{"formula": "Pt1 Ru3 Si4 Zr2", "sg": "P-4m2", "xc": "AM05", "energy of formation [eV per atom]": -0.78}
{"formula": "barium indium niobate", "sg": "Fm-3m", "xc": "PBEsol", "energy of formation [eV per atom]": -2.75}
{"formula": "In5Ga3P8", "sg": "C2/m", "xc": "r²SCAN", "density [g/cm³]": 5.557, "mean distance to the nearest neighbour [Å]": 2.604, "lattice constant a [Å]": 13.12, "lattice constant b [Å]": 7.595, "lattice constant c [Å]": 6.548, "β of the conventional cell [°]": 109.3}
{"formula": "Ba2 Cu1 Ir1 O6", "sg": "I4/m", "case": "(100) in-plane biaxial strain of +2%", "xc": "MACE-MPA-0 (machine-learned potential)", "volume [Å³ per atom]": 14.4}
{"formula": "C4 Te6", "sg": "P21/c", "xc": "PET-OMAD-S+D3(BJ) (machine-learned potential)", "remark": "without LO-TO splitting", "top optical phonon [cm⁻¹]": 1471}
{"formula": "Ga2 Ir1 Mn2 Ni3", "sg": "P-4m2", "xc": "rev-vdW-DF2", "density of states within about 0.2 eV of the Fermi level [states/eV per atom]": 0.547, "spin polarisation near the Fermi level [%]": -12.73, "largest spin moment on one atom [μB]": 3.289}
{"formula": "Hf1 Si1 W1", "sg": "P-62m", "xc": "r²SCAN", "density [g/cm³]": 13.21, "mean distance to the nearest neighbour [Å]": 2.618, "lattice constant a [Å]": 7.016, "lattice constant c [Å]": 3.453, "mean distance from the W site to its 4 nearest neighbours [Å]": 2.572}
{"formula": "C5H16N2O10P2", "sg": "P-1", "case": "2 GPa", "xc": "CHGNet 0.3.0+D3(BJ) (machine-learned potential)", "volume [Å³ per atom]": 8.0, "observed": "C5H16N2O10P2 (P-1) at ambient pressure: volume = 8.76 Å³/atom (193 K, diffraction)"}
{"formula": "RbZnCO3F", "sg": "P-6m2", "xc": "PBEsol", "remark": "doubtful", "hole mass (harmonic mean over directions) [m_e]": 2.374}
{"formula": "Ag4 Bi1 Sb1", "sg": "F-43m", "xc": "SevenNet-l3i5 (machine-learned potential)", "remark": "without LO-TO splitting", "top optical phonon [cm⁻¹]": 200}
{"formula": "MoRh6Sn", "sg": "P4/mmm", "xc": "r²SCAN", "energy of formation [eV per atom]": -0.30}
{"formula": "Ce1 Pb1 Zn1", "sg": "P63/mmc", "xc": "SevenNet-l3i5 (machine-learned potential)", "bulk modulus [GPa]": 46}